Calculated properties

formula & space group & system & theory & remark & result & observed \\
\hline
orthorhombic In₃Se & Imm2 & - & PBEsol & doubtful: it relaxed to a cell whose proportions differ from the given one's by over 8% & volume 25.9 Å³/atom & - \\
rhombohedral strontium titanium oxide & R-3c & - & LAK & - & formation energy -3.51 eV/atom & SrTiO3 (Pm-3m): formation enthalpy = -1671 kJ/mol (298 K, Kubaschewski's thermochemical tables) \\
ScZr4TiSi4 & P4/m & - & PBEsol & - & density of states within about 0.2 eV of the Fermi level 0.983 states/eV per atom; shear modulus (Hill average) 89.85 GPa; Young's modulus (Hill average) 221.0 GPa; elastic constant C11 252.2 GPa; elastic constant C12 74.55 GPa; elastic constant C13 94.21 GPa & - \\
cubic PuIn₃ & Pm-3m & - & LDA & - & density of states within about 0.4 eV of the Fermi level 1.537 states/eV per atom; largest spin moment on one atom 5.121 μB & - \\
tetragonal Pb₃Cd₂S₅ & I4/mmm & biaxial ε_∥ = +0.75%, (100) plane & PBEsol & - & mean electron effective mass 0.24 m_e & - \\
cubic nickel(II) orthosilicate & Fd-3m & P = 5 GPa & PBEsol+DMFT & - & largest lasting moment of a d shell in the paramagnet 1.872 μB; largest instantaneous moment of a d shell 1.905 μB & - \\
hexagonal LaCdGa & P6₃/mmc & - & PBEsol & - & density of states within about 0.2 eV of the Fermi level 0.788 states/eV per atom; shear modulus (Hill average) 36.24 GPa; Young's modulus (Hill average) 90.80 GPa; elastic constant C11 135.7 GPa; elastic constant C12 40.45 GPa; elastic constant C13 46.40 GPa & - \\
monoclinic CdSnSTe & P2/m & - & PET-OMAD-S (machine-learned potential) & - & lowest optical phonon at the zone centre (negative if imaginary) 15.12 cm⁻¹ & - \\
trigonal Ca₂TeF₂ & P-3m1 & biaxial ε_∥ = -1%, (11-20) plane & LDA & - & volume 19.4 Å³/atom & - \\
trigonal Co₂Al₃ & P-3m1 & - & r2SCAN & - & density of states within about 0.2 eV of the Fermi level 0.756 states/eV per atom; shear modulus (Hill average) 89.71 GPa; Young's modulus (Hill average) 225.2 GPa; elastic constant C11 269.9 GPa; elastic constant C12 106.1 GPa; elastic constant C13 76.54 GPa & - \\
rock-salt InP & Fm-3m & at 1 GPa & vdW-DF-C09 & - & volume 20.8 Å³/atom & InP (F-43m) at ambient pressure: volume = 25.27 Å³/atom (diffraction) \\
trigonal SnTi₂S₂Se₄ & P3m1 & - & r²SCAN+rVV10 & - & density 4.850 g/cm³; mean distance to the nearest neighbour 2.549 Å; lattice constant a 3.602 Å; lattice constant c 18.12 Å; mean distance from the Ti site to its 6 nearest neighbours 2.541 Å & - \\
tetragonal Pd₂AgSn & P4/mmm & - & MACE-MPA-0 (machine-learned potential) & - & shear modulus (Hill average) 34.83 GPa; Young's modulus (Hill average) 94.17 GPa; elastic constant C11 144.6 GPa; elastic constant C12 96.64 GPa; elastic constant C13 84.75 GPa; elastic constant C33 134.2 GPa & - \\
orthorhombic Sn₃Pb₃C₄Ge₂ & Pmm2 & uniaxial [100] strain of -1% & r2SCAN & - & lattice constant a 3.807 Å; lattice constant b 3.942 Å; lattice constant c 16.91 Å; density 7.662 g/cm³; mean distance to the nearest neighbour 2.351 Å; shortest distance from Ge to its first shell of neighbours 2.561 Å & - \\
monoclinic CsKI₂O₆ & Pm & biaxial ε_∥ = +0.75%, (001) plane & DD-RSH-CAM & - & calculated band gap 5.87 eV & - \\
tetragonal Ta₄V₂MnFe & P4/mmm & - & PBEsol & - & net magnetic moment 0.02 μB/atom & - \\